r²SCAN+rVV10 gives Na2IrBr6 [P-31m] a formation enthalpy of -0.92 eV/atom.
r2SCAN meta-GGA gives BaLaIr₄Ge₄ [P4/mmm] an unscreened plasma frequency of 3.23 eV, an rms Fermi velocity ⟨v_F²⟩^(1/2) of 3.81 ×10⁵ m/s, a bulk resistivity × electron mean free path of 20.8 ×10⁻¹⁶ Ω m², a lowest plasma frequency ω_p of 2.76 eV, a ħω_p (max) of 4.01 eV and a ρλ product along the best axis of 14.6 ×10⁻¹⁶ Ω m².
r2SCAN meta-GGA gives WMnIr2 [P4/mmm] a magnetization of 0.33 T and a spin polarization at the Fermi level of -6 %.
HSE06 hybrid DFT gives KCdB₃O₆ [C2/c] a calculated smallest direct gap of 5.63 eV and a calculated E_gap with SO coupling of 5.57 eV.
r2SCAN meta-GGA predicts that BaInGa₂Ge [Imm2] has an incompressibility of 50 GPa.
r²SCAN+U gives MgCo₂V₂O₈ [C2/m] a m_e* of 8.20 m₀.
r²SCAN+rVV10 predicts that K₂PS₅ [P1̄] has a bandgap pressure coefficient α_P of -55.7 meV/GPa, a calculated volume deformation potential of the band gap a_V of 0.99 eV, a calculated dE_g^dir/d ln V of 0.99 eV and a bulk modulus of 17.7 GPa.
r2SCAN meta-GGA gives AcCoIO6 [P312] a net spin moment of 0.00 μB per atom.
r2SCAN meta-GGA gives V₇C₃ [Pnma] a minimum vanadium–carbon bond distance d_min of 2.09 angstrom.
When LaGaO3 (Pnma) is measured, the band gap is 4.4 eV. When LaGaO3 (orthorhombic perovskite, Pnma) is measured, the band gap is 4.4 eV. HSE06 hybrid DFT gives rhombohedral LaGaO3 [R-3c] a calculated smallest direct gap of 5.61 eV and a calculated E_gap with SO coupling of 5.47 eV.
HSE06 hybrid DFT predicts that K2MgWO2(PO4)2 [P41212] has a calculated smallest direct gap of 4.95 eV, a calculated E_gap with SO coupling of 4.86 eV and a calculated E_g^dir (with SOC) of 4.89 eV.
r2SCAN meta-GGA gives shandite Co₃InSnS₂ a calculated band gap of 0.00 eV.
r²SCAN+rVV10 gives Cs₂PaI₅Br [I4mm] a DOS effective mass m_d* of the conduction band of 13 m₀, an effective DOS N_c (T = 300 K) of 1.2e+21 cm^-3, a separation between the lowest conduction band and the next one of the same spin of 0.00 eV, a hole density-of-states effective mass of 20 m₀, an effective DOS N_v (T = 300 K) of 2.3e+21 cm^-3 and an energy offset ΔE to the next same-spin valence band of 1.50 eV.
r²SCAN+rVV10 gives Ba₂CaP₂ [P2₁/c] an effective electron mass at 14° to the [101̄] direction of 0.58 m₀, an electron effective mass along a direction 23° from the reciprocal axis c* of 2.4 m₀ and a conduction-band effective mass along b of 2.8 m₀.
r2SCAN meta-GGA gives LaZr₂Pd₉ [P4/mmm] an interband ε_2 at 3 eV of 18 and an interband ε_2 at 5 eV of 9.7.
r2SCAN meta-GGA gives Ti₂Mo₂Ni [I4/mmm] a modulus of rigidity of 88.4 GPa, a Young's modulus of elasticity of 230 GPa, a lateral contraction ratio ν of 0.30, a crystal density of 7.78 g/cm3, a bulk modulus of 195 GPa and a universal anisotropy index A^U of 0.24.
r²SCAN+U gives Y2W2O7 [C2/m] a m_e* of 3.30 m₀.
r2SCAN meta-GGA predicts that Sr₂PdSi₃ [P6/mmm] has a density of electronic states at ε_F of 0.33 per eV per atom.
r2SCAN meta-GGA predicts that calcium hafnate (CaHfO₃) [Cmcm] has a mean atoms-in-molecules (AIM) charge on Ca of 1.61 e, a mean atoms-in-molecules (AIM) charge on Hf of 2.69 e and a mean atoms-in-molecules (AIM) charge on O of -1.43 e.
r²SCAN+rVV10 gives CuCd₂InSe₄ [Cm] an In NQCC (absolute value) of 100 MHz and a max. NQR freq. (In) of 16.4 MHz.
r²SCAN+rVV10 gives Y4Te3 [I-43d] an interband ε_2 at 3 eV of 6.2 and an interband ε_2 at 5 eV of 7.6.
r²SCAN+rVV10 gives FrUZrTe5 [Pmma] a minimum zirconium–tellurium bond distance d_min of 2.89 angstrom, a minimum uranium–tellurium bond distance d_min of 3.13 angstrom and a minimum francium–tellurium bond distance d_min of 3.94 angstrom.
r2SCAN meta-GGA predicts that rhombohedral beta-copper(I) thiocyanate has a principal component of the electric field gradient at the copper site of -2.92 ×10²¹ V/m², a Cu-site field-gradient asymmetry parameter of 0.00, a Cu NQCC (absolute value) of 15.6 MHz, a max. NQR freq. (Cu) of 7.78 MHz, a principal component of the electric field gradient at the carbon site of -2.53 ×10²¹ V/m² and a C-site field-gradient asymmetry parameter of 0.00.
r2SCAN meta-GGA gives MgHfCuIn [P4mm] a density of electronic states at ε_F of 0.58 per eV per atom.
r²SCAN+rVV10 gives C7H10ClN3O3S [P-1] an E_above_hull of 191 meV atom⁻¹, a cohesive energy of 4.58 eV/atom and a crystal density of 1.62 g/cm3.
r²SCAN+U gives CuCoO₃ [R3̄] a minimum cobalt–oxygen bond distance d_min of 1.90 angstrom and a minimum copper–oxygen bond distance d_min of 1.94 angstrom.
r2SCAN meta-GGA predicts that Rb2UTa3O12 [R-3m] has a total spin moment M_spin with spin–orbit coupling (SOC) of 0.44 μB per formula unit.
r²SCAN with spin–orbit coupling predicts that Cr2Mn3C2 [C2/c] has a MAE/V of 0.26 MJ/m³, an E_MAE of 0.023 meV per magnetic atom, a magnetic anisotropy field H_K of 1.3 T, a magnetic hardness parameter κ of 1.14, a theoretical maximum energy product of 49 kJ/m³ and a spin part of the magnetisation of 0.50 T.
r2SCAN meta-GGA predicts that LaRh₂Sn₂ [P4/nmm] has an absorption cross section per particle volume (C_abs/V) for a small sphere immersed in water, 400 to 700 nm of 22 μm²/μm³ and an absorption cross section per particle volume (C_abs/V) for a small sphere immersed in water, 700 to 1350 nm of 7.1 μm²/μm³.
r2SCAN meta-GGA predicts that V6CrRu [Pm-3] has a net spin moment of 0.00 μB per atom.
r2SCAN meta-GGA gives CaLaNiRh [Amm2] a Rh 4d PDOS per atom integrated over occupied states of 8.6 and a centre of gravity of the occupied Rh 4d states with respect to the Fermi energy of -2.28 eV.
r²SCAN+U predicts that Ba₂FePtO₆ [Fm3̄m] has a Bader volume averaged over Ba sites of 20.6 Å3, a Bader volume averaged over Fe sites of 7.5 Å3, a Bader volume averaged over Pt sites of 11.5 Å3 and a Bader volume averaged over O sites of 11.7 Å3.